Calculated properties

As measured, C (Fd-3m) has a Vickers hardness of 10000 kgf/mm² (diamond, natural), a longitudinal speed of sound of 18 km/s (diamond, 293 K), a transverse speed of sound of 12.8 km/s (diamond) and a Debye temperature of 2250 K (compiled low-temperature limit). Calculations on cubic diamond (C) with PET-OMAD-S (machine-learned potential) yield a Vickers hardness (empirical estimate) of 71.13 GPa, a longitudinal speed of sound in a polycrystal of 17.21 km/s, a transverse speed of sound in a polycrystal of 11.51 km/s and an elastic Debye temperature of 2108 K.
As measured, BP (F-43m) has a microindentation hardness of 37 GPa (sphalerite (L.T.)) and a Debye temperature of 980 K (sphalerite, approximate). With MACE-MPA-0 (machine-learned potential), we obtain for zincblende BP a Vickers hardness (empirical estimate) of 14.31 GPa, a longitudinal speed of sound in a polycrystal of 9.607 km/s, a transverse speed of sound in a polycrystal of 5.632 km/s and an elastic Debye temperature of 821.0 K.